Crystal & Space group & System & Method & Remark & Result & experiment \\
\hline
ordered Na$_{2}$MgSe$_{0.5}$S$_{1.5}$ & Fmm2, no. 42 & +4.5% uniaxial strain along [010] & DFT-LDA & - & cell volume per atom 25.0 Å3/atom & - \\
AlB5P6 & Amm2 & - & PBE+D3 & - & DOS within ~0.4 eV of E$_{F}$ 0.063 states/eV per atom & - \\
lithium hexafluoroarsenate (LiAsF$_{6}$) & R$\bar{3}$, no. 148 & +3.38% shear strain between [11-20] and [1-100] & mBJ & - & theoretical band gap 8.00 eV & - \\
PbGePAs & R3m, no. 160 & at 4 GPa & DFT-LDA & - & theoretical band gap 0.00 eV & - \\
CoNi$_{2}$GeSi$_{2}$ & Pm, no. 6 & - & AM05 & doubtful: it includes the strain energy of another functional's geometry & formation energy per atom -0.47 eV/atom & - \\
ordered AlSe$_{0.625}$S$_{0.375}$ & Pm, no. 6 & - & PET-OMat-S+D3(BJ) (machine-learned potential) & - & cell volume per atom 23.5 Å3/atom & - \\
zinc oxide (ZnO) & P4$_{2}$/mnm, no. 136 & - & SevenNet-l3i5 (machine-learned potential) & - & formation energy per atom -1.41 eV/atom & ZnO (zincite, P63mc): formation enthalpy -83.7 kcal/mol (298 K) \\
Y$_{2}$PbTiO$_{6}$ (yttrium lead titanium oxide) & R32, no. 155 & - & optB88-vdW & without LO-TO splitting & highest Γ-point phonon frequency 670 cm-1 & - \\
chalcopyrite copper indium diselenide & - & - & r2SCAN+D4 & without LO-TO splitting & highest Γ-point phonon frequency 215 cm-1 & highest zone-centre phonon 212 cm⁻¹ (unpolarised far-infrared reflectivity) \\
beta-cobalt aluminide & - & +1% biaxial strain in the (110) plane, other dimensions held & DFT (PBE) & - & mean distance to the closest neighbouring atom 2.478 Å; d$_{min}$(Al–first shell) 2.478 Å; longest Al–neighbour distance in the first coordination sphere 2.495 Å & - \\
KLaCd$_{2}$O$_{4}$ (potassium lanthanum cadmium oxide) & P4/mmm, no. 123 & +1% uniaxial strain along [100] & SevenNet-0 (machine-learned potential) & - & cell volume per atom 16.9 Å3/atom & - \\
RuCo2Si3 & P4/mmm & - & DFT (PBEsol) & - & a 2.859 Å; unit cell dimension c 8.134 Å; crystal density 7.571 g/cm³; mean distance to the closest neighbouring atom 2.418 Å & - \\
Zn$_{2}$TiSnO$_{6}$ (zinc titanium tin oxide) & R3, no. 146 & - & MACE-MPA-0 (machine-learned potential) & - & formation energy per atom -2.07 eV/atom & - \\
Tl2NiPbTe4 & I-42m & - & DFT-LDA & doubtful: it includes the strain energy of another functional's geometry & formation energy per atom -0.04 eV/atom & - \\
Ba$_{2}$InVO$_{6}$ (barium indium vanadium oxide) & P4/mmm, no. 123 & - & PET-MAD-S 1.6 (machine-learned potential) & without LO-TO splitting & highest Γ-point phonon frequency 729 cm-1 & - \\
Mo-Ag compound MoAg & Cmmm, no. 65 & +1% uniaxial strain along [001] & LAK & - & DOS within ~0.2 eV of E$_{F}$ 0.739 states/eV per atom; strain energy per atom 0.667 meV/atom; uniaxial normal stress (compression negative) 0.893 GPa & - \\
Fe-Ir-Pt-Ni compound Fe$_{3}$IrPt$_{3}$Ni & P2/m, no. 10 & - & DFT (PBEsol) & - & DOS within ~0.2 eV of E$_{F}$ 0.780 states/eV per atom; DOS spin polarization near E$_{F}$ -25.91 %; maximum spin magnetic moment on a single atom 2.950 μ_B & - \\
Si2N2O & Cmc21 & at 4 GPa & DFT-LDA & - & cell volume per atom 11.1 Å3/atom & Si2N2O (Cmc21) at ambient pressure: volume 11.82 Å³/atom (diffraction) \\
Pb$_{2}$NiMoO$_{6}$ (lead nickel molybdenum oxide) & Fm$\bar{3}$m, no. 225 & - & LAK & - & theoretical band gap 1.61 eV & - \\
Ga3AlO6 & R3 & +2.4% uniaxial strain along [1-100] & DFT (PBEsol) & - & a 5.026 Å; unit cell dimension c 13.28 Å; crystal density 5.792 g/cm³; mean distance to the closest neighbouring atom 1.906 Å; d$_{min}$(Ga–first shell) 1.912 Å; longest Ga–neighbour distance in the first coordination sphere 2.143 Å & - \\
Hf-V compound Hf$_{2}$V & P$\bar{3}$m1, no. 164 & on the lattice of Hf2Ta & DFT (PBE) & - & DOS within ~0.2 eV of E$_{F}$ 1.503 states/eV per atom & - \\
ordered In$_{0.25}$Ga$_{0.75}$Se$_{0.5}$S$_{0.5}$ & P3m1, no. 156 & - & TPSS & - & theoretical lowest direct bandgap 1.091 eV & - \\
TaTi$_{3}$Si$_{4}$ (tantalum titanium silicide) & Pmmm, no. 47 & - & r2SCAN+D3(BJ) & - & DOS within ~0.2 eV of E$_{F}$ 0.529 states/eV per atom & - \\
wurtzite boron phosphide & P6$_{3}$mc, no. 186 & +3% uniaxial strain along [11-20] & DFT (PBE) & - & a 3.213 Å; unit cell dimension c 5.296 Å; crystal density 2.883 g/cm³; mean distance to the closest neighbouring atom 1.965 Å; d$_{min}$(B–first shell) 1.965 Å; longest B–neighbour distance in the first coordination sphere 1.993 Å & unstrained BP (sphalerite, F-43m): density 2.97 g/cm³ (theoretical (X-ray) density) \\
rhombohedral perovskite lanthanum aluminate & - & +2.25% uniaxial strain along [11-20] & DFT (PBEsol) & - & ⟨ε$_{⊥}$⟩ -0.531 % & - \\
CaAl2Si2-type BaCd2As2 & P-3m1 & - & MS2 & - & theoretical band gap 0.47 eV & band gap 0.73 eV (powder, photoluminescence) \\
Ta-Ag compound TaAg & Cmmm, no. 65 & - & EAM (force field) & without LO-TO splitting & highest Γ-point phonon frequency 167 cm-1 & - \\
4H-silicon & - & - & SCAN & - & cell volume per atom 20.0 Å3/atom & Si (Fd-3m): volume 20.02 Å³/atom (298 K, diffraction) \\
In2TeSe & Cm & -1.6% uniaxial strain along [100] & PBE+D4 & doubtful: the gap is so narrow that the bands may be inverted & electron effective mass 0.06 m_0 & - \\
In8N7As & Cm & +1% biaxial strain in the (100) plane & PET-MAD-S 1.6 (machine-learned potential) & - & cell volume per atom 17.0 Å3/atom & - \\
PbSnZr$_{2}$O$_{6}$ (lead tin zirconium oxide) & P4/mmm, no. 123 & - & DFT (PBEsol) & doubtful & directionally averaged hole effective mass (harmonic mean) 0.425 m_0 & - \\
B20 nickel monosilicide & - & +2.4% uniaxial strain along [001], other dimensions held & DFT (PBEsol) & - & DOS within ~0.2 eV of E$_{F}$ 0.337 states/eV per atom; strain energy per atom 4.831 meV/atom; uniaxial normal stress (compression negative) 5.547 GPa & - \\